According to GGA-PBEsol, Sc3AsTe [Pnma] has a density of 5.24 g/cm³, an energy above competing phases of -1 meV/atom and a states at Fermi level of 0.80 per eV per atom.
At the r²SCAN level, Nb₂Si₃Te [P4mm, #99] shows a shear modulus of 107 GPa and a Young's modulus of 255 GPa.
At the QSGW level, Zn₂SbN₃ [Imm2, #44] shows a computed band gap of 1.70 eV. In the lab, Zn2SbN3 (alloy, P63mc) shows a band gap of 1.55 eV (film, 4.25 K, near-band-edge photoluminescence).
According to r²SCAN, AlB₄C₆N₂ [Amm2, #38] has a volume of 10.8 Å³ per atom.
According to r²SCAN, Ru₂GeSi [Pmma, #51] has a formation energy of -0.42 eV per atom.
According to r²SCAN, MgHfN₂ [P6̄, #174] has a formation energy of -1.43 eV per atom.
According to r²SCAN, the (010) surface of Na4MgWN4 [I222] has a surface energy of 0.67 J/m².
At the r²SCAN level, Ba₄Zr₃TeO₁₂ [Im3̄m, #229] shows a bulk modulus of 155 GPa.
At the r2SCAN+rVV10 level, CsBa₃(CN₂)(N₃)F₄ [Cmme, #67] shows a formation energy of -2.15 eV per atom.
At the r²SCAN level, NaCo₁₂Ni₈InGaB₆ [F4̄3m, #216] shows a density of 8.21 g/cm³, an energy above competing phases of 91 meV/atom, a cohesive energy of 4.86 eV/atom and a states at Fermi level of 0.64 per eV per atom.
According to r²SCAN, a (211)-oriented L10 PdZn surface [P4/mmm, #123] has a work function of 4.39 eV.
At the r²SCAN level, V₅S₈ [P6₃/mmc, #194] shows a density of 3.98 g/cm³, an energy above competing phases of 26 meV/atom, a cohesive energy of 4.79 eV/atom and a states at Fermi level of 0.24 per eV per atom. When V5S8 (C2/m) is measured, the density is 3.9 g/cm³ (single crystal, F2/m setting, measured density).
At the r²SCAN level, RbAlTh2Ti2O10 [P21/c] shows a volume of 13.4 Å³ per atom.
At the r2SCAN+rVV10 level, the (010) surface of BiSc5Te4 [Immm] shows a surface energy of 0.58 J/m².
At the r2SCAN+rVV10 level, Zr3Cd2B4 [P-3m1] shows a computed band gap of 0.00 eV.
At the r²SCAN level, ScNi3 [P63/mmc] (remark: the magnetic order is undecided) shows a net magnetic moment of 0.14 μB per atom.
At the r²SCAN level, KZnP [P63/mmc] shows a bulk modulus of 42 GPa.
According to r2SCAN+rVV10, K₄Y₅Bi₄Se₂ [P3̄m1, #164] (without spin polarization) has a formation energy of -1.13 eV per atom.
According to r²SCAN, BaY₂Zr₆N₉ [C2/m, #12] has a density of 6.82 g/cm³, an energy above competing phases of 99 meV/atom, a cohesive energy of 6.63 eV/atom and a states at Fermi level of 0.26 per eV per atom.
According to r²SCAN, Pt₁₀Zn₆B [Imm2, #44] (without spin polarization) has a density of 16.07 g/cm³, a cohesive energy of 4.72 eV/atom and a states at Fermi level of 0.225 per eV per atom.
According to HSE06+D3, (NO₂)₈(PBrF₅)(PF₆)₇ [Amm2, #38] has a net magnetic moment of 0.00 μB per atom.
According to r²SCAN, TiGeSi10N16 [Pm] has a formation energy of -1.18 eV per atom.
According to r2SCAN+D4, LaBiOS₂ [C2/m, #12] has a formation energy of -1.97 eV per atom.
According to r2SCAN+rVV10, MoS₄ [I4/mcm, #140] has a largest atomic moment of 1.17 μB, a magnetisation of 0.00 T and a lead of parallel spins over the best other order of -155 meV per magnetic atom.